First-principles data

We ran Stillinger-Weber (force field) on monoclinic ordered Hg0.5Zn0.5Se in Cm, No. 8 and found that its V/N is 25.3 Å3/atom.

We ran DFT-PBEsol on orthorhombic Al3Ga2As3Sb2 in Imm2, No. 44 and found that its V/N is 25.2 Å3/atom.

We ran MACE-MPA-0 (machine-learned potential) on cubic MgO2 in Pa-3, No. 205 (-3% [001] uniaxial strain) and found that its V/N is 9.7 Å3/atom.

We ran DFT-r2SCAN on tetragonal K2GeCl6 in I4/m, No. 87 and found that its V/N is 26.1 Å3/atom.

When orthorhombic TaZrAl in Cmme, No. 67 is calculated with DFT-PBEsol, the V/N is 18.6 Å3/atom.

When orthorhombic CuMgO2 in Cmme, No. 67 (+1.5% [010] uniaxial strain) is calculated with r2SCAN+D3(BJ), the V/N is 9.2 Å3/atom.

We ran r2SCAN+D3(BJ)-ATM on monoclinic BaAs2Bi in C2/m, No. 12 and found that its V/N is 31.2 Å3/atom.

When trigonal Mn3Hg3Se4Te2 in P3m1, No. 156 is calculated with r2SCAN+rVV10 (remark: not the ground state), the V/N is 29.1 Å3/atom.

When monoclinic TlNa2KBrCl3 in Pm, No. 6 (+3% (001) biaxial strain) is calculated with CAM-B3LYP, the V/N is 29.7 Å3/atom.

We ran DFT-HSE06 on Sr2IrRuFe2Sn4 in C222 (remark: doubtful) and found that its V/N is 22.7 Å3/atom.

We ran DFT-HSE06 on hexagonal GaAuZr in P63mc, No. 186 and found that its V/N is 18.5 Å3/atom.

When trigonal BiLiCl6 in P312, No. 149 is calculated with DFT-PBEsol, the V/N is 24.4 Å3/atom.

We ran DFT-PBEsol on Ga3GeCN3 in Pm and found that its V/N is 11.5 Å3/atom.

When AlBN2 in Cm (at 3 GPa) is calculated with DFT (LDA), the V/N is 8.7 Å3/atom.

When Zn8S7Se in P3m1 is calculated with DFT-PBEsol, the V/N is 19.6 Å3/atom.

When monoclinic V4CN3 in P2/m, No. 10 is calculated with BEEF-vdW, the V/N is 8.7 Å3/atom.

When trigonal Ca3Se2Te in P-3m1, No. 164 is calculated with DFT-PBEsol, the V/N is 27.2 Å3/atom.

We ran DFT-PBEsol on tetragonal ordered Mg0.75Zn0.25O in P4/mmm, No. 123 (-3% [100] uniaxial strain) and found that its V/N is 9.3 Å3/atom.

We ran r2SCAN+rVV10 on hexagonal Al3CoNb3Si2 in P-62m, No. 189 and found that its V/N is 14.5 Å3/atom.

When monoclinic NbO2 in C2/m, No. 12 is calculated with DFT-PBEsol, the V/N is 13.0 Å3/atom. Experimentally, NbO2 (I41/a) has a volume of 11.72 Å³/atom (diffraction).

We ran r2SCAN+rVV10 on trigonal Pb6S3Se2Te in P3m1, No. 156 and found that its V/N is 34.9 Å3/atom.

When monoclinic ordered ScSi0.25Ge0.75 in Cm, No. 8 is calculated with DFT-r2SCAN, the V/N is 18.8 Å3/atom.

We ran vdW-DF-cx on tetragonal InSb in I41/amd, No. 141 and found that its V/N is 27.6 Å3/atom. As measured, InSb (F-43m) has a volume of 33.85 Å³/atom (diffraction).

When hexagonal Co3ZnGe2 in P6/mmm, No. 191 is calculated with MACE-MPA-0 (machine-learned potential), the V/N is 14.1 Å3/atom.